DFT results

| compound | space group | system | functional | remark | calculated electronic band gap [eV] | experiment |
|---|---|---|---|---|---|---|
| Ba3SnTi2O9 | P4/mmm | -1% biaxial strain in the (100) plane | DFT (PBE) | - | 1.8 | - |
| LaLuF6 | P2/m | +2.4% uniaxial strain along [010], other dimensions held | HSE06@PBE | doubtful: the result may have an error that comes from the set-up or the analysis | 10.9 | - |
| CuAuSn | I4/mmm, tetragonal | biaxial ε∥ = -1.5%, (110) plane | DFT (PBE) | - | 0.0 | - |
| CuAu-ordered GaP0.5As0.5 | - | under biaxial strain of +1.6% in the (001) plane, other dimensions fixed | HSE06@PBE | - | 1.3 | unstrained GaP0.5As0.5 (alloy, F-43m): band gap 2.0 eV (300 K) |